When tetragonal Sr2ZrSnO6 (space group I4/m, tetragonal) is calculated with DFT (PBEsol), the mean atomic volume is 13.4 Å³/atom.
When hexagonal LaH2F (space group P6/mmm, hexagonal) ([11-20] axis strained uniaxially by +2%) is calculated with PET-OMAD-S (machine-learned potential), the mean atomic volume is 17.3 Å³/atom.
When ZrMoGeSi3 (space group Amm2) (-0.75% uniaxial strain along [100]) is calculated with DFT (PBEsol), the mean atomic volume is 15.0 Å³/atom.
When orthorhombic ordered In0.25Sc0.75N (space group Pmm2, orthorhombic) (under biaxial strain of +1% in the (001) plane) is calculated with MACE-MPA-0+D3(BJ) (machine-learned potential), the mean atomic volume is 13.5 Å³/atom.
When Sb4GaVS10 (space group Cm) is calculated with DFT (PBE), the mean atomic volume is 25.7 Å³/atom.
We ran PBE+D3(BJ) on trigonal HfZrSSe3 (space group P3m1, trigonal) (under biaxial strain of +1.5% in the (0001) plane) and found that its mean atomic volume is 24.2 Å³/atom.
We ran DFT-LDA on CaMgNH (space group I41md) and found that its mean atomic volume is 12.9 Å³/atom.
When trigonal ordered MoS1.5Se0.5 (space group P3m1, trigonal) ([1-100] axis strained uniaxially by +3.6%) is calculated with GFN1-xTB (tight binding) (remark: doubtful: it relaxed to a cell whose proportions differ from the given one's by over 8%), the mean atomic volume is 18.9 Å³/atom.
We ran PET-OMAD-S (machine-learned potential) on rhombohedral YAlO3 (yttrium orthoaluminate) (space group R-3c, rhombohedral) (at 2.5 gigapascals) and found that its mean atomic volume is 9.9 Å³/atom. In the lab, YAlO3 (P63/mmc) at ambient pressure shows a volume of 12.34 Å³/atom (diffraction).
We ran SevenNet-0 (machine-learned potential) on rhombohedral MgSiO3 (magnesium metasilicate) (space group R32, rhombohedral) and found that its mean atomic volume is 8.8 Å³/atom. In experiments on MgSiO3 (Pbca), the volume is 10.42 Å³/atom (diffraction).
When tetragonal CoNi2Si6 (space group I4/mmm, tetragonal) is calculated with GFN1-xTB (tight binding) (remark: doubtful: it relaxed to a cell whose proportions differ from the given one's by over 8%), the mean atomic volume is 14.6 Å³/atom.
We ran PBE+D3(BJ) on trigonal Se (space group P3221) (remark: doubtful: it relaxed to a cell whose proportions differ from the given one's by over 8%) and found that its mean atomic volume is 24.4 Å³/atom. Experimentally, it has a volume of 27.26 Å³/atom (diffraction).
We ran SevenNet-l3i5 (machine-learned potential) on Sr2IrO4 (space group I4/mmm) and found that its mean atomic volume is 14.3 Å³/atom. As measured, Sr2IrO4 (I41/acd) has a volume of 13.89 Å³/atom (diffraction).
When orthorhombic HfTaSi (space group Amm2, orthorhombic) ([010] axis strained uniaxially by +1.5%) is calculated with DFT (PBE), the mean atomic volume is 17.6 Å³/atom.
When monoclinic ordered Ge0.75Si1.25C (space group Pm, monoclinic) is calculated with DFT-LDA, the mean atomic volume is 13.0 Å³/atom.
We ran r2SCAN meta-GGA on cubic Li2RuAl (space group F-43m, cubic) and found that its mean atomic volume is 13.3 Å³/atom.
When cubic Cs4MnCu3F12 (space group Im-3m, cubic) is calculated with PBE+U, the mean atomic volume is 15.8 Å³/atom.
When GeSb2S4 (space group I-4m2) is calculated with DFT-LDA, the mean atomic volume is 22.0 Å³/atom.
We ran PBE+D3(BJ) on orthorhombic InB3N4 (space group Imm2, orthorhombic) and found that its mean atomic volume is 11.5 Å³/atom.
We ran DFT (PBEsol) on trigonal YLuO3 (space group P3m1, trigonal) and found that its mean atomic volume is 12.9 Å³/atom.
We ran DFT (PBE) on rhombohedral BAlSb2 (space group R3m, rhombohedral) (under biaxial strain of -1% in the (0001) plane) and found that its mean atomic volume is 23.8 Å³/atom.
When HfO2 (space group Pca21) is calculated with MACE-MPA-0 (machine-learned potential), the mean atomic volume is 11.2 Å³/atom. Experiment gives HfO2 (P21/c) a volume of 11.53 Å³/atom (diffraction).
We ran DFT (PBEsol) on tetragonal Ca2TiVO6 (space group P4/mmm, tetragonal) and found that its mean atomic volume is 11.0 Å³/atom.
When monoclinic ordered Sn0.125Si0.875 (space group Pm, monoclinic) is calculated with PET-OMat-S (machine-learned potential), the mean atomic volume is 22.1 Å³/atom.